Ni3InN (Pm-3m) by hybrid DFT (HSE06) -> average volume per atom 11.2 Å3/atom
Pt2NbSe4Te2 (C2/m) by optPBE-vdW -> average volume per atom 25.8 Å3/atom
chalcopyrite BeSiAs2 (I-42d) by DFT-PBEsol -> average volume per atom 18.8 Å3/atom
Mg4IrPtSi2 (P-6m2) by DFT (r2SCAN) -> average volume per atom 16.7 Å3/atom
Cs2BeO2 (I4/mmm) by BEEF-vdW -> average volume per atom 26.2 Å3/atom
IrMo (P4/mmm) by DFT (r2SCAN) -> average volume per atom 14.8 Å3/atom [experiment: IrMo (Pmma): volume 14.64 Å³/atom (diffraction)]
TaSbO5 (P4/n) by vdW-DF3-opt2 -> average volume per atom 13.3 Å3/atom
TiCu2Li2S4 (I-42m) by PET-MAD-S 1.6 (machine-learned potential) -> average volume per atom 18.9 Å3/atom
NaHSe (C2) by DFT (r2SCAN) -> average volume per atom 25.0 Å3/atom
Pb3SiO8 (Immm) by PET-OMAD-S (machine-learned potential) -> average volume per atom 12.5 Å3/atom
Mo2Si (I4/mcm) by DFT-PBEsol -> average volume per atom 14.2 Å3/atom
Pb3SeTe2 (Immm), +2% biaxial strain in the (001) plane by DFT (r2SCAN) -> average volume per atom 33.9 Å3/atom
CuSr2O3 (Immm), -1% isotropic strain within the (010) plane by DFT-PBEsol -> average volume per atom 14.0 Å3/atom [experiment: unstrained CuSr2O3 (Immm): volume 14.54 Å³/atom (diffraction)]
3C-SiC (F-43m), +0.5% biaxial strain in the (110) plane by DFT-PBEsol -> average volume per atom 10.4 Å3/atom [experiment: unstrained SiC (F-43m): volume 10.35 Å³/atom (diffraction)]
Mn4CP (I422) by MS-B86bl -> average volume per atom 10.4 Å3/atom
B2 GaCo (Pm-3m) by SevenNet-l3i5 (machine-learned potential) -> average volume per atom 12.0 Å3/atom [experiment: volume 11.92 Å³/atom (diffraction)]
Pt3W (Pmmm) by SG4 -> average volume per atom 15.0 Å3/atom
Ga2CuLa (R-3m) by DFT (r2SCAN) -> average volume per atom 20.8 Å3/atom
Pt4Al (I4/m) by DFT (r2SCAN) -> average volume per atom 15.0 Å3/atom
MgWS4 (P2/c), -4.5% biaxial strain in the (100) plane by PET-MAD-S 1.6 (machine-learned potential) -> average volume per atom 19.4 Å3/atom
CdBeSe2 (P-4m2) by DFT-PBEsol -> average volume per atom 22.0 Å3/atom
TiWGe2Si2 (C2) by hybrid DFT (HSE06) -> average volume per atom 14.6 Å3/atom
NbAlCa2O6 (I4/m) by optPBE-vdW -> average volume per atom 11.4 Å3/atom
VTi3C3N (R3m) by DFT (r2SCAN) -> average volume per atom 9.6 Å3/atom
BiTeSe (C2/m) by PET-OMAD-S (machine-learned potential) -> average volume per atom 29.7 Å3/atom
BeZnTe2 (R3m), -1.2% biaxial strain in the (0001) plane by PBEsol+D3(BJ) -> average volume per atom 23.6 Å3/atom
ZrHf3C2N2 (P-6m2) by hybrid DFT (HSE06) -> average volume per atom 12.1 Å3/atom
Zr2HfSe6 (P-31m) by SCAN+rVV10 -> average volume per atom 25.5 Å3/atom
Sn2Zr3HfN2 (P3m1) by mBEEF -> average volume per atom 16.8 Å3/atom
IrPt7 (Fm-3m) by DFT-PBEsol -> average volume per atom 14.9 Å3/atom
ZnBe3S2Se2 (R3m), -3% isotropic strain within the (0001) plane by PET-OMAD-S (machine-learned potential) -> average volume per atom 16.0 Å3/atom
NbMoAgAl5 (Pmm2) by DFT (r2SCAN) -> average volume per atom 15.6 Å3/atom